Relaxed structures from a DFT study of interstitial C in SrTiO3 (Pm-3m)

They can include metastable forms and reference structures, such as a clean host or a free molecule. Learned potentials proposed many of the starting structures, and made any amorphous part.

A periodic cell (1 C, 78 O, 26 Sr and 26 Ti atoms), relaxed in r2SCAN:
131
Lattice="11.72 3.9067 0 0 11.72 -3.9067 3.9067 0 11.72" pbc="T T T"
O 1.932 7.796 -1.985
O 3.929 9.659 -1.996
Ti 9.744 9.82 -1.966
O 5.856 11.687 -1.971
O 7.781 13.603 -1.997
Ti 9.758 13.735 -1.952
O 5.895 7.792 -1.937
O 7.819 9.744 -1.896
Ti 1.96 9.824 -1.947
Ti 5.839 9.779 -1.949
O 2.145 11.652 -1.907
O 9.775 11.708 -1.916
O 11.716 13.733 -1.907
Sr 11.715 7.948 -0.204
O 1.917 1.944 0.043
O 5.814 1.979 0.008
Sr 3.93 3.936 -0.029
Sr 7.796 3.907 0.005
O 5.915 5.839 0.008
O 1.887 5.893 0.005
O 9.781 5.914 0.039
Sr 3.9 7.831 -0.016
Sr 7.796 7.845 -0.028
O 1.98 9.703 0.016
O 9.824 9.744 0.007
O 5.814 9.78 0.009
Sr 3.922 11.704 0.013
Sr 7.824 11.735 -0.013
Sr 11.719 11.734 -0.006
O 9.726 13.676 0.015
O 9.575 3.842 1.927
O 2.291 3.972 1.94
O 3.924 6.067 1.897
O 11.729 6.701 1.914
O 6.003 7.84 1.946
O 7.794 9.987 1.913
O 2.017 11.726 1.902
O 9.886 11.725 1.949
O 3.942 1.848 2.03
Ti 2.061 2.012 1.964
Ti 5.875 1.956 1.958
O 5.765 3.905 1.98
C 11.711 5.45 1.951
O 7.764 5.744 2.046
Ti 1.951 5.829 1.954
Ti 5.823 5.872 1.955
Ti 9.641 5.923 1.959
O 1.83 7.815 2.015
O 9.426 7.878 1.996
O 11.718 9.598 2.015
Ti 1.967 9.727 1.965
O 3.9 9.674 2.008
Ti 9.758 9.741 1.962
Ti 5.889 9.764 1.956
O 5.726 11.737 1.984
O 7.809 13.593 2.013
Ti 9.764 13.639 1.967
O 11.716 13.758 1.95
O 5.925 1.935 3.917
O 1.813 2.011 3.892
Sr 3.932 3.922 3.936
Sr 7.806 3.89 3.916
O 2.006 5.829 3.925
O 5.769 5.883 3.916
O 9.916 5.859 3.885
Sr 3.9 7.815 3.912
Sr 7.78 7.834 3.942
O 5.908 9.759 3.918
O 9.727 9.799 3.924
Sr 3.902 11.706 3.899
Sr 7.807 11.718 3.92
Sr 11.71 11.719 3.911
O 9.78 13.655 3.923
O 13.632 13.729 3.919
Sr 11.725 3.802 4.025
Sr 11.715 7.92 4.091
O 3.889 2.039 5.785
O 7.824 5.905 5.752
O 3.906 9.795 5.823
O 11.716 9.827 5.827
O 13.713 11.721 5.822
Ti 5.854 1.935 5.858
O 5.915 3.907 5.852
O 9.707 3.909 5.87
O 3.909 5.82 5.948
Ti 9.771 5.848 5.865
Ti 13.669 5.848 5.862
Ti 5.869 5.855 5.857
O 5.828 7.811 5.882
O 9.805 7.816 5.855
O 13.613 7.82 5.913
O 7.81 9.733 5.918
Ti 5.859 9.762 5.862
Ti 9.755 9.785 5.882
Ti 13.686 9.779 5.874
O 5.881 11.721 5.866
O 9.721 11.726 5.9
O 11.713 13.636 5.903
Ti 9.752 13.68 5.869
Ti 13.654 13.667 5.86
O 11.718 5.812 5.964
Sr 3.895 11.61 7.704
O 5.81 1.971 7.821
Sr 3.906 3.911 7.798
Sr 7.812 3.903 7.817
Sr 11.714 3.897 7.829
O 5.958 5.835 7.807
O 13.735 5.808 7.819
O 9.692 5.87 7.815
Sr 3.907 7.82 7.827
Sr 7.816 7.817 7.82
Sr 11.719 7.821 7.839
O 9.815 9.741 7.82
O 5.811 9.774 7.816
O 13.607 9.808 7.817
Sr 7.809 11.723 7.828
Sr 11.713 11.728 7.824
O 13.716 13.615 7.813
O 3.908 5.855 9.689
Ti 5.869 5.911 9.749
O 11.732 5.854 9.737
O 13.691 7.804 9.732
O 3.905 1.926 9.8
Ti 5.85 1.965 9.764
O 7.797 1.979 9.767
O 5.844 3.903 9.792
O 9.785 3.904 9.752
O 13.652 3.902 9.834
O 7.817 5.85 9.839
Ti 9.769 5.875 9.767
Ti 13.678 5.869 9.759

A periodic cell (1 C, 78 O, 26 Sr and 26 Ti atoms, charge -2), relaxed in r2SCAN:
131
Lattice="11.72 3.9067 0 0 11.72 -3.9067 3.9067 0 11.72" pbc="T T T"
O 7.794 13.562 -2.051
O 3.939 9.618 -2.048
Ti 1.956 9.826 -1.951
Ti 9.755 9.821 -1.964
O 2.2 11.657 -1.972
O 9.844 11.72 -1.964
Ti 9.747 13.735 -1.953
O 1.886 7.809 -1.928
Ti 5.847 9.781 -1.949
O 5.815 11.69 -1.903
O 11.73 13.781 -1.859
O 7.83 9.812 -1.835
Sr 11.723 7.933 -0.173
O 5.76 1.927 0.005
O 2.071 2.022 -0.011
Sr 3.921 3.935 -0.001
Sr 7.806 3.918 0.011
O 1.848 5.857 -0.006
O 5.977 5.901 0.006
O 9.664 5.886 -0.012
Sr 3.907 7.834 -0.002
Sr 7.82 7.836 -0.013
O 5.762 9.727 0.011
O 2.051 9.773 0.012
O 9.897 9.807 0
Sr 3.909 11.728 0.012
Sr 7.822 11.748 -0.014
Sr 11.725 11.748 0.002
O 9.683 13.641 0.017
O 5.815 3.909 1.923
C 11.726 5.333 1.888
O 3.935 6.037 1.852
O 11.734 6.704 1.909
O 9.485 7.89 1.939
O 7.802 9.965 1.852
O 5.765 11.746 1.919
O 11.728 13.731 1.89
Ti 1.939 1.975 1.957
Ti 5.83 1.959 1.964
O 9.546 3.852 1.985
O 2.246 3.979 1.978
Ti 1.99 5.82 1.955
Ti 5.896 5.878 1.952
Ti 9.795 5.878 1.95
O 1.873 7.831 1.956
O 5.984 7.851 2.004
Ti 1.973 9.734 1.962
Ti 9.781 9.726 1.957
Ti 5.9 9.774 1.958
O 9.861 11.743 2.006
Ti 9.777 13.646 1.964
O 3.945 1.899 2.087
O 7.781 5.789 2.086
O 3.91 9.713 2.07
O 11.728 9.657 2.063
O 7.822 13.632 2.07
O 1.85 1.994 3.932
O 5.989 1.999 3.918
Sr 3.923 3.901 3.916
Sr 7.808 3.913 3.919
O 5.732 5.836 3.916
O 2.062 5.893 3.924
O 9.886 5.948 3.933
Sr 3.921 7.807 3.902
Sr 7.832 7.809 3.919
O 5.977 9.821 3.909
O 9.678 9.762 3.926
Sr 3.911 11.724 3.903
Sr 7.827 11.718 3.915
Sr 11.73 11.715 3.899
O 9.873 13.726 3.921
O 13.576 13.677 3.914
Sr 11.724 3.862 4.009
Sr 11.735 7.894 4.052
O 7.819 5.892 5.746
O 3.921 9.758 5.748
O 3.912 2.027 5.759
O 9.743 3.922 5.833
Ti 9.774 5.855 5.845
O 5.865 7.821 5.81
O 11.726 9.817 5.778
O 9.77 11.739 5.844
O 2.003 0.016 5.872
Ti 5.862 1.947 5.878
O 5.899 3.921 5.903
Ti 5.875 5.866 5.86
Ti 13.686 5.856 5.859
O 9.796 7.84 5.929
O 13.652 7.844 5.884
Ti 5.869 9.768 5.857
Ti 9.773 9.785 5.876
Ti 13.694 9.781 5.872
O 5.859 11.724 5.891
O 13.693 11.735 5.87
Ti 9.76 13.69 5.863
Ti 13.667 13.674 5.854
O 3.914 5.862 5.999
O 11.725 5.863 5.996
O 7.824 9.777 5.968
O 11.727 13.691 5.961
Sr 3.913 11.62 7.682
O 5.765 1.926 7.81
Sr 3.912 3.899 7.811
Sr 7.816 3.913 7.815
Sr 11.733 3.91 7.814
O 9.648 5.828 7.825
O 5.996 5.913 7.806
O 13.793 5.873 7.816
Sr 3.914 7.826 7.829
Sr 7.825 7.819 7.806
Sr 11.739 7.818 7.831
O 5.773 9.722 7.806
O 9.879 9.816 7.827
O 13.559 9.788 7.818
Sr 7.821 11.738 7.821
Sr 11.72 11.738 7.811
O 13.782 13.673 7.809
O 3.917 5.815 9.633
O 7.82 1.943 9.66
O 5.902 3.92 9.717
O 11.732 5.806 9.653
O 9.866 7.802 9.735
Ti 5.868 1.978 9.789
O 9.746 3.912 9.812
O 13.713 3.906 9.759
Ti 5.87 5.912 9.755
Ti 9.78 5.88 9.755
Ti 13.677 5.876 9.777
O 13.648 7.822 9.761
O 3.92 1.992 9.862
O 7.824 5.917 9.883

A periodic cell (78 O, 26 Sr and 26 Ti atoms), relaxed in r2SCAN:
130
Lattice="11.72 3.9067 0 0 11.72 -3.9067 3.9067 0 11.72" pbc="T T T"
O 3.904 9.779 -2.067
O 7.815 13.684 -2.062
Ti 1.948 9.762 -1.958
Ti 5.86 9.767 -1.96
Ti 9.764 9.76 -1.959
O 1.945 11.722 -1.989
O 9.761 11.719 -1.986
Ti 9.765 13.67 -1.959
O 1.959 7.814 -1.924
O 5.869 11.721 -1.92
O 7.812 9.762 -1.845
O 11.719 13.665 -1.841
O 2.067 1.987 -0.003
Sr 3.906 3.903 -0.002
Sr 7.811 3.905 -0.002
O 1.842 5.83 -0.003
O 9.65 5.832 -0.003
O 5.973 5.894 -0.003
Sr 3.905 7.816 -0.004
Sr 7.814 7.816 -0.003
Sr 11.717 7.814 -0.004
O 5.748 9.732 -0.003
O 2.066 9.796 0
O 9.875 9.796 -0.005
Sr 3.908 11.715 -0.004
Sr 7.815 11.718 -0.004
Sr 11.72 11.718 -0.004
O 9.659 13.643 -0.002
O 3.905 5.869 1.838
O 11.719 5.872 1.834
O 7.813 9.776 1.838
O 11.719 13.69 1.842
Ti 1.953 1.949 1.95
Ti 5.862 1.951 1.949
O 5.848 3.906 1.916
Ti 1.952 5.858 1.95
Ti 9.766 5.859 1.95
O 1.939 7.815 1.921
O 9.753 7.814 1.921
Ti 5.863 9.765 1.949
O 5.842 11.718 1.915
Ti 9.77 13.673 1.949
O 1.963 3.908 1.98
O 9.775 3.907 1.982
Ti 5.861 5.861 1.951
O 5.87 7.811 1.987
Ti 1.957 9.764 1.95
Ti 9.771 9.767 1.951
O 9.78 11.72 1.981
O 3.906 1.943 2.065
O 7.811 5.85 2.066
O 3.907 9.752 2.062
O 11.719 9.751 2.065
O 7.811 13.655 2.058
O 1.839 1.924 3.902
O 5.97 1.989 3.904
Sr 3.906 3.907 3.901
Sr 7.814 3.907 3.902
Sr 11.72 3.904 3.904
O 5.746 5.825 3.903
O 2.066 5.891 3.903
O 9.881 5.891 3.903
Sr 3.909 7.81 3.906
Sr 7.812 7.813 3.905
Sr 11.723 7.811 3.906
O 9.651 9.734 3.904
O 5.972 9.801 3.903
Sr 3.908 11.715 3.904
Sr 7.816 11.718 3.904
Sr 11.721 11.716 3.907
O 13.562 13.646 3.903
O 9.875 13.706 3.902
O 3.907 1.971 5.745
O 7.812 5.878 5.744
O 3.906 9.771 5.744
O 11.721 9.775 5.745
O 9.745 3.907 5.825
O 5.848 7.814 5.824
O 13.66 7.814 5.824
O 9.762 11.719 5.824
O 1.971 0.002 5.888
Ti 5.864 1.948 5.855
O 5.877 3.906 5.893
Ti 5.86 5.856 5.855
Ti 9.766 5.856 5.858
Ti 13.677 5.854 5.855
O 9.778 7.814 5.89
Ti 5.86 9.764 5.856
Ti 9.769 9.763 5.856
Ti 13.675 9.76 5.856
O 5.861 11.72 5.89
O 13.68 11.721 5.888
Ti 9.763 13.673 5.857
Ti 13.674 13.671 5.855
O 3.907 5.847 5.968
O 11.719 5.845 5.974
O 7.812 9.761 5.972
O 11.719 13.674 5.966
O 5.75 1.92 7.811
Sr 3.91 3.9 7.811
Sr 7.812 3.902 7.813
Sr 11.721 3.907 7.81
O 9.654 5.829 7.81
O 5.969 5.894 7.811
O 13.786 5.891 7.811
Sr 3.905 7.808 7.807
Sr 7.814 7.811 7.811
Sr 11.719 7.806 7.809
O 5.744 9.734 7.811
O 13.564 9.737 7.81
O 9.879 9.8 7.811
Sr 3.906 11.718 7.808
Sr 7.811 11.717 7.809
Sr 11.722 11.72 7.807
O 13.787 13.704 7.811
O 7.813 1.952 9.654
O 5.862 3.909 9.734
O 13.673 3.908 9.733
O 3.907 5.864 9.653
O 11.72 5.859 9.653
O 9.761 7.815 9.73
Ti 5.859 1.95 9.766
O 9.767 3.906 9.8
Ti 5.858 5.857 9.763
Ti 9.762 5.86 9.765
Ti 13.672 5.857 9.763
O 13.672 7.814 9.795
O 3.907 1.956 9.881
O 7.813 5.859 9.88
O 9.656 1.915 11.719

A periodic cell (1 C, 78 O, 26 Sr and 26 Ti atoms, charge -1, atomic moments summing to 0.7 μB), relaxed in r2SCAN:
131
Lattice="11.72 3.9067 0 0 11.72 -3.9067 3.9067 0 11.72" pbc="T T T"
O 1.913 7.79 -1.989
O 3.932 9.625 -2.014
Ti 5.839 9.769 -1.952
Ti 9.748 9.811 -1.965
O 5.832 11.678 -1.977
O 7.778 13.567 -2.023
Ti 9.745 13.728 -1.958
O 5.912 7.785 -1.929
Ti 1.956 9.817 -1.948
O 7.822 9.76 -1.878
O 2.18 11.645 -1.915
O 9.799 11.704 -1.91
O 11.717 13.75 -1.896
Sr 11.722 7.922 -0.175
O 2.009 1.96 0.011
O 5.789 1.977 0.002
Sr 3.923 3.925 -0.018
Sr 7.797 3.908 0.003
O 5.932 5.831 0.005
O 1.876 5.9 0
O 9.705 5.928 0.009
Sr 3.91 7.822 -0.009
Sr 7.81 7.83 -0.019
O 2.003 9.701 0.012
O 9.843 9.742 0
O 5.791 9.784 0.006
Sr 3.918 11.715 0.009
Sr 7.822 11.734 -0.018
Sr 11.72 11.733 -0.008
O 9.704 13.683 0.011
O 9.544 3.838 1.922
O 2.255 3.968 1.929
C 11.718 5.342 1.908
O 3.929 6.043 1.885
O 11.718 6.678 1.923
O 5.992 7.843 1.94
O 7.794 9.976 1.89
O 2.016 11.727 1.899
O 9.875 11.73 1.942
O 11.718 13.747 1.923
O 3.939 1.871 2.042
Ti 1.986 1.985 1.959
Ti 5.844 1.951 1.958
O 5.793 3.9 1.98
Ti 1.971 5.817 1.952
O 7.773 5.769 2.05
Ti 5.868 5.87 1.952
Ti 9.732 5.891 1.954
O 1.849 7.819 2.013
O 9.458 7.88 1.988
O 11.72 9.628 2.027
Ti 1.967 9.724 1.96
O 3.901 9.682 2.028
Ti 9.766 9.725 1.957
Ti 5.891 9.766 1.952
O 5.732 11.739 1.986
O 7.809 13.596 2.031
Ti 9.767 13.634 1.96
O 5.941 1.926 3.916
O 1.861 2.025 3.912
Sr 3.922 3.904 3.913
Sr 7.808 3.898 3.905
O 2.023 5.824 3.922
O 5.761 5.883 3.915
O 9.859 5.873 3.912
Sr 3.905 7.803 3.904
Sr 7.802 7.806 3.929
O 5.933 9.752 3.91
O 9.708 9.802 3.921
Sr 3.9 11.708 3.896
Sr 7.811 11.713 3.916
Sr 11.714 11.711 3.901
O 9.819 13.651 3.917
O 13.607 13.73 3.914
Sr 11.72 3.836 4.012
Sr 11.719 7.89 4.06
O 3.897 2.041 5.781
O 5.917 3.909 5.841
O 7.815 5.905 5.767
O 3.909 9.781 5.784
O 11.717 9.828 5.804
O 5.877 11.715 5.849
O 13.712 11.72 5.809
Ti 5.856 1.937 5.865
O 9.711 3.912 5.878
Ti 5.867 5.85 5.857
Ti 9.764 5.846 5.854
Ti 13.677 5.846 5.858
O 5.828 7.807 5.878
O 9.806 7.823 5.864
O 13.612 7.825 5.928
O 7.813 9.732 5.932
Ti 5.861 9.754 5.856
Ti 9.759 9.776 5.875
Ti 13.684 9.771 5.87
O 9.725 11.723 5.901
O 11.716 13.637 5.921
Ti 9.753 13.676 5.862
Ti 13.656 13.662 5.852
O 3.907 5.817 5.961
O 11.716 5.818 5.959
Sr 3.899 11.615 7.689
O 5.789 1.974 7.816
Sr 3.906 3.9 7.803
Sr 7.81 3.898 7.813
Sr 11.718 3.899 7.82
O 5.963 5.836 7.807
O 13.753 5.804 7.817
O 9.676 5.874 7.819
Sr 3.905 7.818 7.823
Sr 7.812 7.813 7.811
Sr 11.72 7.817 7.834
O 9.837 9.738 7.82
O 5.797 9.767 7.809
O 13.592 9.826 7.814
Sr 7.806 11.723 7.828
Sr 11.707 11.726 7.817
O 13.74 13.606 7.807
O 7.808 1.966 9.712
O 9.778 3.898 9.747
O 3.91 5.836 9.67
O 11.728 5.839 9.694
O 13.682 7.803 9.713
O 3.908 1.934 9.827
Ti 5.857 1.963 9.776
O 5.856 3.902 9.779
O 13.661 3.896 9.826
Ti 5.865 5.9 9.752
O 7.818 5.863 9.849
Ti 9.771 5.869 9.762
Ti 13.672 5.866 9.767

A periodic cell (1 C, 78 O, 26 Sr and 26 Ti atoms, charge +1, atomic moments summing to 0.8 μB), relaxed in r2SCAN:
131
Lattice="11.72 3.9067 0 0 11.72 -3.9067 3.9067 0 11.72" pbc="T T T"
O 1.96 7.801 -1.984
O 3.925 9.718 -1.991
Ti 1.966 9.809 -1.953
Ti 5.852 9.778 -1.958
Ti 9.744 9.807 -1.976
O 5.904 11.693 -1.975
O 7.804 13.661 -2.001
Ti 9.786 13.717 -1.956
O 5.867 7.794 -1.946
O 7.819 9.724 -1.909
O 2.075 11.677 -1.909
O 9.749 11.712 -1.919
O 11.719 13.699 -1.913
Sr 11.711 7.946 -0.236
Sr 3.93 3.938 -0.058
Sr 7.781 7.849 -0.05
O 5.82 1.972 0.005
Sr 7.795 3.887 -0.026
O 5.908 5.832 0.004
O 1.886 5.876 0
Sr 3.893 7.827 -0.027
O 1.977 9.703 0.01
O 9.82 9.73 0.004
O 5.823 9.771 0.003
Sr 3.933 11.676 0.026
Sr 7.83 11.718 -0.007
Sr 11.719 11.722 -0.01
O 9.73 13.672 0.009
O 1.934 1.93 0.058
O 9.756 5.896 0.05
O 2.306 3.936 1.941
O 9.649 3.864 1.918
Ti 1.92 5.822 1.95
Ti 5.763 5.866 1.947
O 3.905 6.055 1.892
O 11.741 6.756 1.898
O 6.005 7.819 1.942
O 7.799 9.949 1.915
O 2.016 11.714 1.901
O 9.884 11.704 1.942
O 11.716 13.743 1.944
O 3.975 1.803 2.034
Ti 2.184 1.989 1.964
Ti 5.931 1.956 1.953
O 5.731 3.894 1.976
C 11.709 5.553 1.963
Ti 9.519 5.89 1.961
O 1.823 7.796 2.005
O 9.426 7.831 1.99
O 11.717 9.569 2.005
Ti 1.96 9.721 1.963
O 3.901 9.66 1.992
Ti 9.746 9.732 1.957
Ti 5.878 9.751 1.955
O 5.739 11.721 1.98
O 7.813 13.583 2.009
Ti 9.766 13.631 1.965
O 7.731 5.699 2.058
O 5.938 1.929 3.913
O 1.824 1.998 3.873
Sr 7.806 3.862 3.944
O 1.998 5.814 3.918
O 9.915 5.838 3.862
O 5.761 5.876 3.912
Sr 3.89 7.811 3.915
O 5.9 9.748 3.911
O 9.738 9.779 3.916
Sr 3.903 11.698 3.899
Sr 7.805 11.708 3.915
Sr 11.707 11.713 3.914
O 9.782 13.644 3.917
O 13.641 13.713 3.913
Sr 11.73 3.799 4.012
Sr 3.937 3.925 3.961
Sr 7.767 7.842 3.953
Sr 11.713 7.912 4.109
O 7.825 5.893 5.743
O 3.893 2.02 5.783
O 9.803 7.804 5.846
O 3.906 9.793 5.826
O 11.717 9.814 5.832
O 13.713 11.714 5.818
Ti 5.855 1.925 5.856
O 5.917 3.897 5.854
O 9.71 3.897 5.866
O 3.909 5.811 5.942
Ti 9.77 5.838 5.862
O 11.721 5.804 5.941
Ti 13.671 5.837 5.861
Ti 5.87 5.85 5.851
O 5.827 7.805 5.881
O 13.62 7.809 5.908
O 7.81 9.728 5.902
Ti 5.855 9.756 5.858
Ti 9.755 9.773 5.875
Ti 13.689 9.771 5.871
O 5.881 11.715 5.864
O 9.721 11.717 5.889
O 11.715 13.629 5.899
Ti 9.754 13.67 5.862
Ti 13.656 13.659 5.856
Sr 3.898 11.613 7.713
O 5.81 1.958 7.824
Sr 3.909 3.9 7.791
Sr 7.811 3.892 7.813
Sr 11.715 3.888 7.821
O 5.953 5.834 7.803
O 13.734 5.801 7.816
O 9.698 5.863 7.804
Sr 3.912 7.809 7.817
Sr 7.819 7.814 7.813
Sr 11.721 7.812 7.832
O 9.803 9.738 7.815
O 5.816 9.773 7.813
O 13.612 9.803 7.815
Sr 7.824 11.696 7.804
Sr 11.72 11.716 7.809
O 13.716 13.614 7.809
O 9.791 3.899 9.745
O 3.908 5.873 9.69
Ti 5.874 5.898 9.739
O 11.729 5.863 9.733
O 13.701 7.8 9.726
O 3.904 1.919 9.816
Ti 5.852 1.95 9.763
O 7.799 1.977 9.766
O 5.838 3.898 9.784
O 13.648 3.897 9.825
O 7.817 5.838 9.826
Ti 9.77 5.868 9.758
Ti 13.678 5.858 9.758

A periodic cell (78 O, 26 Sr and 26 Ti atoms), relaxed in r2SCAN:
130
Lattice="11.72 3.9067 0 0 11.72 -3.9067 3.9067 0 11.72" pbc="T T T"
Sr 11.717 15.62 -3.905
O 3.904 9.708 -2.04
Ti 1.956 9.76 -1.957
Ti 5.865 9.764 -1.963
Ti 9.768 9.762 -1.958
O 2.005 11.714 -2.029
O 9.818 11.713 -2.02
O 7.808 13.612 -2.039
O 1.894 7.808 -1.885
O 7.81 9.817 -1.868
O 5.801 11.714 -1.886
Ti 9.772 13.673 -1.95
O 11.716 13.726 -1.876
O 2.028 2.023 -0.004
Sr 3.902 3.904 0.003
Sr 7.815 3.907 0.002
O 1.867 5.788 -0.005
O 9.69 5.796 -0.004
O 5.937 5.928 -0.004
Sr 3.904 7.811 -0.003
Sr 7.814 7.81 -0.004
Sr 11.718 7.809 -0.003
O 5.774 9.693 -0.002
O 2.031 9.834 -0.005
O 9.852 9.822 -0.001
Sr 3.911 11.713 -0.005
Sr 7.819 11.716 -0.002
Sr 11.722 11.72 -0.004
O 9.681 13.606 -0.008
O 5.911 3.903 1.874
O 3.902 5.801 1.867
O 11.718 5.797 1.873
O 2.01 7.811 1.881
O 9.825 7.807 1.889
O 7.812 9.7 1.868
Ti 5.862 9.76 1.947
O 5.921 11.718 1.872
O 11.715 13.604 1.868
Ti 1.957 1.948 1.953
Ti 5.867 1.949 1.958
O 3.904 2.002 2.024
O 1.894 3.903 2.019
O 9.704 3.901 2.008
Ti 1.947 5.856 1.952
Ti 5.855 5.857 1.956
O 7.808 5.911 2.026
Ti 9.767 5.861 1.953
O 5.797 7.813 2.026
Ti 1.955 9.763 1.956
O 3.905 9.826 2.029
Ti 9.763 9.769 1.954
O 11.717 9.825 2.034
O 9.698 11.715 2.008
Ti 9.774 13.681 1.958
O 1.873 1.88 3.901
O 5.932 2.02 3.901
Sr 3.909 3.896 3.904
Sr 7.82 3.904 3.905
Sr 11.72 3.903 3.905
O 5.771 5.785 3.901
O 2.033 5.92 3.902
O 9.836 5.914 3.903
Sr 3.907 7.809 3.91
Sr 7.813 7.807 3.904
Sr 11.722 7.808 3.9
O 9.678 9.696 3.907
O 5.942 9.838 3.904
Sr 3.907 11.709 3.911
Sr 7.814 11.717 3.907
Sr 11.719 11.719 3.911
O 13.592 13.606 3.899
O 9.837 13.733 3.898
O 3.9 1.881 5.78
O 9.825 3.902 5.791
O 7.804 5.789 5.775
O 5.918 7.811 5.777
O 13.733 7.809 5.79
O 3.905 9.702 5.773
O 11.714 9.696 5.771
O 9.825 11.714 5.787
Ti 5.868 1.94 5.864
O 7.806 2.016 5.929
O 5.788 3.902 5.926
O 13.603 3.904 5.918
Ti 5.871 5.847 5.859
O 3.9 5.92 5.941
Ti 9.775 5.864 5.862
O 11.711 5.922 5.931
Ti 13.684 5.854 5.855
O 9.694 7.809 5.922
Ti 5.862 9.758 5.857
O 7.809 9.826 5.943
Ti 9.773 9.769 5.855
Ti 13.684 9.76 5.858
O 5.796 11.718 5.935
O 13.605 11.715 5.917
Ti 9.761 13.674 5.867
O 11.716 13.733 5.931
Ti 13.672 13.668 5.862
O 5.779 1.878 7.808
Sr 3.91 3.899 7.813
Sr 7.815 3.905 7.816
Sr 11.722 3.906 7.816
O 9.685 5.79 7.81
O 5.939 5.928 7.808
O 13.746 5.918 7.808
Sr 3.908 7.81 7.811
Sr 7.815 7.813 7.808
Sr 11.724 7.811 7.809
O 5.773 9.689 7.811
O 13.585 9.701 7.81
O 9.854 9.83 7.812
Sr 7.814 11.715 7.812
Sr 11.724 11.719 7.808
O 9.684 13.597 7.806
O 13.749 13.73 7.805
O 7.811 1.89 9.683
O 5.918 3.903 9.689
O 13.733 3.902 9.701
O 3.905 5.8 9.676
O 11.719 5.797 9.685
O 9.822 7.808 9.691
Ti 5.857 1.944 9.771
O 3.907 2.011 9.839
O 9.705 3.901 9.831
Ti 5.86 5.855 9.766
O 7.812 5.913 9.843
Ti 9.765 5.861 9.772
Ti 13.673 5.856 9.765
O 13.613 7.809 9.822

A periodic cell (1 C, 36 O, 12 Sr and 12 Ti atoms, charge +4), relaxed in HSE06:
61
Lattice="3.9067 7.8133 3.9067 3.9067 3.9067 -7.8133 -3.9067 7.8133 -3.9067" pbc="T T T"
Ti 1.956 9.808 -9.575
Ti 1.958 13.613 -9.602
O 1.974 11.732 -9.441
O 1.909 5.979 -7.821
Sr 0.05 7.797 -7.834
Sr 3.842 7.817 -7.755
O 1.926 9.592 -7.803
Sr 0.003 11.763 -7.829
O 1.935 13.867 -7.805
Sr 3.875 15.609 -7.768
Sr 3.958 11.705 -7.732
Ti -1.951 9.978 -6.034
O 1.984 11.725 -5.989
O 3.933 5.823 -5.935
O 3.912 9.743 -5.877
Ti 1.964 13.652 -5.865
O 3.891 13.718 -5.868
O 3.922 17.613 -5.929
O -0.049 5.883 -5.796
Ti 1.919 5.869 -5.824
O -0.031 9.796 -5.806
Ti 1.955 9.786 -5.773
O 5.84 11.726 -5.783
O 0.017 13.632 -5.832
O 1.962 7.817 -5.745
O 1.935 15.635 -5.692
C -1.962 7.819 -4.687
O -1.965 6.695 -4.093
O -1.96 8.947 -4.095
Sr 3.94 11.67 -3.966
O 1.99 2.104 -3.902
Sr 0.03 3.933 -3.915
O 2.003 5.778 -3.88
Sr 3.926 7.82 -3.91
O 5.825 9.642 -3.903
O 1.99 9.886 -3.891
Sr 0.007 11.694 -3.908
O 1.972 13.506 -3.901
Sr 0.417 7.818 -3.757
Sr 7.366 11.725 -3.803
Ti 1.95 13.463 -2.114
O 1.942 15.633 -2.061
O -0.002 5.902 -2.009
O 2.044 7.815 -1.983
O -0.008 9.737 -2.024
Ti 5.837 9.708 -2.001
O 5.781 11.736 -2.006
O 0.029 1.976 -1.94
Ti 1.988 5.887 -1.905
Ti 1.988 9.739 -1.86
O 3.901 9.778 -1.911
O 0.035 13.651 -1.928
O 1.936 3.913 -1.727
O 1.951 11.722 -1.711
O 1.964 5.975 0.004
Sr 3.838 7.813 0.004
O 1.932 9.659 0.004
O 1.961 3.851 1.723
O 1.96 11.787 1.739
Ti 1.951 5.797 1.901
Ti 1.96 9.799 1.957

A periodic cell (1 C, 36 O, 12 Sr and 12 Ti atoms, charge +3, net moment 1 μB), relaxed in HSE06 with forces of up to 0.21 eV/Å left:
61
Lattice="3.9067 7.8133 3.9067 3.9067 3.9067 -7.8133 -3.9067 7.8133 -3.9067" pbc="T T T"
O 1.937 11.738 -9.768
O -0.026 9.837 -9.682
Ti 2.008 9.781 -9.581
Sr 0.063 7.838 -7.826
O 2.011 9.752 -7.803
Sr 0.019 11.783 -7.839
O 1.884 13.679 -7.837
Sr 3.862 15.584 -7.819
Sr 3.916 7.813 -7.728
O 3.902 13.636 -5.986
Ti 2.002 13.684 -5.99
O 3.835 5.852 -5.905
O -0.048 9.698 -5.859
Ti -1.931 9.941 -5.861
O 1.897 11.714 -5.891
O 1.987 15.619 -5.911
Ti 1.943 5.939 -5.773
O 1.965 7.839 -5.849
O 5.821 7.83 -5.834
Ti 2.005 9.82 -5.78
O 3.913 9.81 -5.829
O -0.148 5.999 -5.718
O -2.193 7.711 -5.512
C -1.847 7.171 -4.45
Sr -0.041 11.664 -3.96
Sr 4.001 11.653 -3.97
O 2.074 13.686 -3.979
Sr 0.055 3.921 -3.883
O 1.988 5.918 -3.895
Sr 3.995 7.824 -3.926
O 1.976 9.813 -3.905
O 5.934 9.8 -3.914
O -1.939 9.856 -3.903
O 5.723 13.708 -3.915
Sr 0.379 7.956 -3.778
Sr 7.457 11.878 -3.751
O 1.883 17.429 -3.836
Ti 1.957 13.411 -2.26
O -0.046 5.871 -2.06
O 0.039 13.563 -2.143
O 1.981 3.921 -2.024
Ti -1.897 9.73 -2.023
O 3.917 9.705 -1.984
O -0.015 2.012 -1.869
Ti 2.014 5.903 -1.905
O 3.892 5.879 -1.895
O 1.963 7.819 -1.897
Ti 2.057 9.732 -1.865
Ti 5.91 9.742 -1.915
O 0.006 9.793 -1.924
O 2.036 11.684 -1.947
O 5.748 11.732 -1.893
O 1.674 13.9 -0.088
O 1.866 5.83 -0.031
Sr 0.055 7.822 0.035
Sr 3.878 7.817 -0.013
O 2.031 9.782 -0.013
O 2.008 7.825 1.934
O 1.884 11.786 1.855
Ti 2.004 5.83 1.962
Ti 1.978 9.796 1.973
